Task: estimate the SevenNet-0 (machine-learned potential) result for NbSi4C5 (I-4m2) (uniaxial strain ε = +1% along [001]).
Answer: average volume per atom 11.2 Å³/atom

Q: What does PBEsol give for MnCoPt4Al2 (R-3m) (at p = 15 GPa)?
A: The average volume per atom is 13.1 Å³/atom.

Q: What does PBE+U give for MgCuVO4 (Cmcm)?
A: The average volume per atom is 11.4 Å³/atom.

Task: estimate the PBEsol result for C36 NbCo2 (P63/mmc) (+2.4% uniaxial strain along [1-100]).
Answer: average volume per atom 12.3 Å³/atom
Experiment gives unstrained NbCo2 (Fd-3m) a volume of 12.95 Å³/atom (diffraction).

Q: What does PBE+D3(BJ) give for NbPBr (P-6m2) (-1% biaxial strain in the (0001) plane)?
A: The average volume per atom is 19.4 Å³/atom.

Task: estimate the PET-MAD-S 1.6 (machine-learned potential) result for Hf2S3O (P2_1) (under biaxial strain of -0.8% in the (100) plane).
Answer: average volume per atom 18.6 Å³/atom

Task: estimate the r2SCAN+rVV10 result for V2Nb2MoC5 (R-3m).
Answer: average volume per atom 10.1 Å³/atom

Q: What does PBEsol give for Sc3Zn2CdGa3O12 (Cm) (uniaxial strain ε = -3% along [010])?
A: The average volume per atom is 11.5 Å³/atom.

Task: estimate the PBE+D3(BJ) result for NaMgHBr2 (P2/m).
Answer: average volume per atom 20.9 Å³/atom

Task: estimate the PBEsol result for ThPt2Si2 (I4/mmm) (under biaxial strain of -2.4% in the (100) plane).
Answer: average volume per atom 17.2 Å³/atom

Q: What does PBE give for Ba2Ge2Se3Te3 (Cm)?
A: The average volume per atom is 34.6 Å³/atom.

Q: What does MACE-MPA-0 (machine-learned potential) give for NaLi2Sb (Fm-3m)?
A: The average volume per atom is 20.0 Å³/atom.

Task: estimate the SevenNet-l3i5 (machine-learned potential) result for rock-salt holmium phosphide (remark: not the ground state).
Answer: average volume per atom 22.4 Å³/atom
Experimentally, HoP (Fm-3m) has a volume of 22.26 Å³/atom (diffraction).

Q: What does WC give for L12 TiCo3 (Pm-3m) (remark: doubtful)?
A: The average volume per atom is 11.1 Å³/atom.
In experiments on it, the volume is 11.38 Å³/atom (diffraction).

Q: What does SevenNet-0 (machine-learned potential) give for CdCoF4 (Cmmm)?
A: The average volume per atom is 14.0 Å³/atom.

Task: estimate the PBE result for Cd2SeTe (P3m1).
Answer: average volume per atom 33.0 Å³/atom

Q: What does PET-OMat-S (machine-learned potential) give for rock-salt cesium bromide (at p = 2 GPa)?
A: The average volume per atom is 44.2 Å³/atom.

Task: estimate the revPBE result for h-ScN (P63/mmc).
Answer: average volume per atom 13.8 Å³/atom
In experiments on ScN (Fm-3m), the volume is 10.94 Å³/atom (diffraction).

Q: What does MEAM (force field) give for FeCoNi2 (Pmm2) (uniaxial strain ε = +1% along [001])?
A: The average volume per atom is 11.3 Å³/atom.

Q: What does LDA give for K3Sb2Cl9 (P321)?
A: The average volume per atom is 28.9 Å³/atom.

Task: estimate the PET-OMat-S (machine-learned potential) result for B1 lanthanum phosphide (under biaxial strain of +1.2% in the (001) plane).
Answer: average volume per atom 28.3 Å³/atom
In the lab, unstrained LaP (Fm-3m) shows a volume of 27.18 Å³/atom (diffraction).

Q: What does PBEsol give for Mo3AlC2 MAX phase?
A: The average volume per atom is 12.2 Å³/atom.

Q: What does PBE give for AgCu4CoSn2 (R3m)?
A: The average volume per atom is 15.2 Å³/atom.

Task: estimate the SevenNet-0 (machine-learned potential) result for CeCdCuO4 (I4mm).
Answer: average volume per atom 12.9 Å³/atom